Calculations on tetragonal Sn$_{2}$C (I4$_{1}$/amd) with PBEsol yield a calculated bandgap of 0.00 eV.
Measurements on unstrained RuGe (B20 cubic, P213) find a band gap of 0.15 eV (ceramic, electrical resistivity). With HSE06@PBE, we obtain for FeSi-type RuGe (+0.75% biaxial strain in the (001) plane) (remark: doubtful: the step to a band edge, which was taken from another method's bands, may not hold here) a calculated bandgap of 0.17 eV.
With GFN1-xTB (tight binding), we obtain for GeSi14C (P3m1) (+0.8% uniaxial strain along [11-20]) (remark: doubtful: so small a gap may close between the k-points) a calculated bandgap of 0.03 eV.
With HSE06@PBE, we obtain for CdSnGe2O7 (C2) a calculated bandgap of 3.62 eV.
Calculations on tetragonal CsPbBr$_{3}$ (I4/mcm) with HSE06@PBE (remark: doubtful: the k-mesh, or the interpolation on it, may be too coarse) yield a calculated bandgap of 2.50 eV.
With HSE06@PBE, we obtain for InAlPAs (Pmm2) (+1.5% biaxial strain in the (001) plane) a calculated bandgap of 1.78 eV.
Calculations on monoclinic Ga$_{4}$Al$_{2}$P$_{5}$Sb (Cm) (+1.6% biaxial strain in the (010) plane) with HSE06@PBE yield a calculated bandgap of 1.09 eV.
Calculations on hexagonal Hf$_{3}$Si$_{3}$N$_{8}$ (P-6) (on the lattice of Ge3Si3N8) with PBE0 yield a calculated bandgap of 2.87 eV.
With LDA, we obtain for CoNi3Si8 (Cmmm) (+4.5% uniaxial strain along [010], other dimensions held) a calculated bandgap of 0.00 eV.
Experimentally, Ag2Se (P212121) has a band gap of 0.07 eV (approximate). Calculations on cubic Ag$_{2}$Se (Pn-3m) with WC yield a calculated bandgap of 1.51 eV.
Calculations on orthorhombic RuNiGe$_{2}$ (Pmc2$_{1}$) with LDA yield a calculated bandgap of 0.00 eV.
Calculations on rhombohedral Rb$_{4}$HgP$_{2}$ (R-3m) with LDA yield a calculated bandgap of 0.62 eV.
With r²SCAN+rVV10, we obtain for NbMoN2I2 (P-6m2) a calculated bandgap of 0.00 eV.
With HSE06, we obtain for orthorhombic Mg$_{2}$GeZnO$_{4}$ (Amm2) a calculated bandgap of 2.20 eV.
Calculations on rhombohedral ordered Sc$_{0.75}$In$_{0.25}$N (R-3m) (+1.6% uniaxial strain along [0001]) with PBEsol yield a calculated bandgap of 0.51 eV.
Calculations on antifluorite Na$_{2}$Se (-2% uniaxial strain along [001]) with GW (G0W0@PBE) yield a calculated bandgap of 3.47 eV.
Calculations on In2AlPAs2 (Cm) (+0.8% uniaxial strain along [010]) with LDA yield a calculated bandgap of 0.69 eV.
Calculations on a 2D form of Sb$_{2}$S$_{3}$ with HSE06@PBE yield a calculated bandgap of 1.75 eV.
Measurements on unstrained TiO2 (rutile, P42/mnm) find a band gap of 3.0 eV. With HSE06, we obtain for rutile TiO$_{2}$ (+1% uniaxial strain along [001]) a calculated bandgap of 3.37 eV.
Experimentally, AlAs (phase not stated) has a band gap of 2.23 eV (4 K, indirect). Calculations on wurtzite AlAs (P6$_{3}$mc) with HSE06 yield a calculated bandgap of 2.42 eV.
In experiments on Cd0.5Zn0.5S0.5Se0.5 (wurtzite, P63mc), the band gap is 2.45 eV (film, 300 K, optical transmission). Calculations on orthorhombic CdZnSSe (Pmc2$_{1}$) (+2.4% uniaxial strain along [010]) with PBE0@PBE yield a calculated bandgap of 2.67 eV.
Calculations on tetragonal KLaNb$_{2}$Se$_{6}$ (P4/mmm) with WC yield a calculated bandgap of 0.00 eV.
Calculations on tetragonal KCeTiO$_{4}$ (P4/nmm) with PBEsol yield a calculated bandgap of 0.00 eV.
With PBEsol, we obtain for rhombohedral NaLiNb$_{2}$O$_{6}$ (R3) a calculated bandgap of 4.03 eV.
Calculations on ScInGa2O6 (R3) (+2.4% biaxial strain in the (0001) plane, other dimensions held) with PBEsol yield a calculated bandgap of 2.13 eV.
Experimentally, Cs2PtI6 (Fm-3m) has a band gap of 1.3 eV (powder, experimental gap). Calculations on vacancy-ordered double perovskite Cs$_{2}$PtI$_{6}$ with PBE0 yield a calculated bandgap of 1.90 eV.
Calculations on tetragonal AuBS$_{2}$ (I-42d) (on the lattice of AgBS2) with PBE+D3(BJ) yield a calculated bandgap of 1.27 eV.
With PBE0@PBE, we obtain for chalcopyrite NaPN2 (I-42d) (-2.4% biaxial strain in the (001) plane, other dimensions held) a calculated bandgap of 6.91 eV.
Calculations on trigonal VSnPtSe$_{6}$ (P3m1) with PBE yield a calculated bandgap of 0.00 eV.
Calculations on Bi4O3S3 (P2/m) with HSE06 yield a calculated bandgap of 1.16 eV.
Experimentally, unstrained PdSn (B31, Pnma) has a band gap of 0 eV (a metal, no gap). Calculations on orthorhombic PdSn (+1% biaxial strain in the (010) plane) with PBEsol yield a calculated bandgap of 0.00 eV.
With HSE06+D3(BJ), we obtain for cubic K$_{2}$CuLaCl$_{6}$ (Fm-3m) a calculated bandgap of 3.84 eV.